Simulation summary

[r²SCAN] lithium cuprate (Li2CuO2) (C2/m), N substitutional on O, on 1 of 12 sublattice sites: cell length a = 6.404 Å, lattice parameter b = 2.809 Å, c-axis length = 5.259 Å, mean dopant–neighbour distance over the 6 closest atoms = 1.984 Å, change in average atomic volume = 0.754 %
[r²SCAN] Ba2ScBiO6 (Fm-3m): cell length a = 8.383 Å
[r²SCAN] Ta4MoC4 (I4/m): cell length a = 6.940 Å, c-axis length = 4.445 Å, crystal density = 13.46 g/cm3, mean nearest-neighbour distance = 2.136 Å, minimum interatomic distance = 2.128 Å
[r²SCAN] W2GeSi3 (P21/m), Al substitutional on Ge, on 1 of 4 sublattice sites: cell length a = 4.573 Å, lattice parameter b = 4.572 Å, c-axis length = 7.924 Å, mean dopant–neighbour distance over the 10 closest atoms = 2.647 Å, change in average atomic volume = -0.078 %
[r²SCAN] indium phosphate (InPO4) (I41/amd), Ti substitutional on In, on 1 of 8 sublattice sites: cell length a = 6.674 Å, c-axis length = 5.874 Å, mean dopant–neighbour distance over the 8 closest atoms = 2.193 Å, change in average atomic volume = -0.945 %
[r²SCAN] Zr2V3Al (R-3m), Mo substitutional on Zr, dopant: Mo, 25%: cell length a = 4.992 Å, c-axis length = 13.46 Å, mean dopant–neighbour distance over the 16 closest atoms = 3.036 Å, change in average atomic volume = -4.444 %
[r²SCAN] TiCrC2 (P63/mmc), Si substitutional on C, on 1 of 16 sublattice sites: cell length a = 2.975 Å, c-axis length = 9.798 Å, mean dopant–neighbour distance over the 7 closest atoms = 2.251 Å, change in average atomic volume = 3.725 %
[r²SCAN] Pt4In (I4/m): cell length a = 6.302 Å, c-axis length = 4.055 Å, crystal density = 18.46 g/cm3, mean nearest-neighbour distance = 2.780 Å, minimum interatomic distance = 2.770 Å
[r²SCAN] FeCo5Ga6 (C2/m): cell length a = 6.970 Å, lattice parameter b = 12.06 Å, c-axis length = 4.020 Å
[r²SCAN] MgTi4InN2 (P-6m2), F substitutional on N, on 1 of 8 sublattice sites: cell length a = 3.064 Å, c-axis length = 14.36 Å, mean dopant–neighbour distance over the 6 closest atoms = 2.265 Å, change in average atomic volume = 0.600 %
[HSE06] InAlBAs3 (Pm): cell length a = 6.801 Å, lattice parameter b = 3.866 Å, c-axis length = 9.637 Å, crystal density = 4.945 g/cm3, mean nearest-neighbour distance = 2.262 Å, interaxial angle β in the conventional cell = 90.34 degrees
[r²SCAN+D3(BJ)] TcCl3 (R-3m): cell length a = 10.16 Å, c-axis length = 20.47 Å [experimental value: a = 10.104, c = 20.12 Å (140 K, diffraction)]